AuScS2 (R-3m) by r2SCAN → formation energy per atom -1.39 eV/atom
Sr2SnS4 (Ama2, no. 40) by r2SCAN+rVV10 → formation energy per atom -1.65 eV/atom
CePd2Ga3 (P6/mmm, no. 191) by r2SCAN+rVV10 → formation energy per atom -0.77 eV/atom
Ag3SbS3 (P2_1/c, no. 14) by HSE06 → formation energy per atom -0.21 eV/atom [measured: Ag3SbS3 (R3c): formation enthalpy -141 kJ/mol (at 298 K, by electromotive force measurements)]
jadeite (NaAlSi2O6) (C2/c, no. 15) by r2SCAN → formation energy per atom -3.01 eV/atom [measured: formation enthalpy -3029.9 kJ/mol (jadeite, 298 K, calorimetry)]
In6ReO12 (R-3, no. 148) by r2SCAN → formation energy per atom -1.79 eV/atom
MgGa2GeN4 (I-42m) by r2SCAN+rVV10 → formation energy per atom -0.73 eV/atom
FeRh2Cd (Fm-3m, no. 225) by r2SCAN → formation energy per atom -0.14 eV/atom